Crystal	Symmetry	System	Theory	Remark	Result	measured
VNbO4	Cmmm	-	DFT-PBEsol	-	volume 10.8 Å³ per atom	-
body-centered cubic K	-	(111) surface, 12.2 Å thick film	DFT-r2SCAN	doubtful: it includes the strain energy of another functional's geometry	surface energy 0.14 J/m²	K (bcc, Im-3m): mean surface energy = 0.149 J/m²
Ta₃N₅	Cmcm	(001) surface, 15.5 Å thick film	DFT (LDA)	-	calculated band gap 1.13 eV	-
Te	P3₁21	(0001) surface, 4.0 Å thick film	SCAN	-	work function 4.15 eV	Te (P3121): work function = 4.95 eV
CrNb2CN2	Immm	-	SevenNet-l3i5 (machine-learned potential)	-	bulk modulus 204 GPa	-
Al₄TaNb₃O₁₆	Immm	neutral antisite Nb on the Al sublattice (Nb_Al) (site 2 of 2), supercell size: 24 atoms	DFT-r2SCAN	-	calculated widest gap near the Fermi level 1.796 eV; calculated gap between filled and empty levels 0.539 eV	-
γ-CuBr	F-43m	-	vdW-DF-cx	-	volume 22.7 Å³ per atom	volume = 23.09 Å³/atom (diffraction)
TiVSi₄	Amm2	(010) surface, 5.2 Å thick film	PW91	-	density of states within about 0.2 eV of the Fermi level 0.734 states/eV per atom	-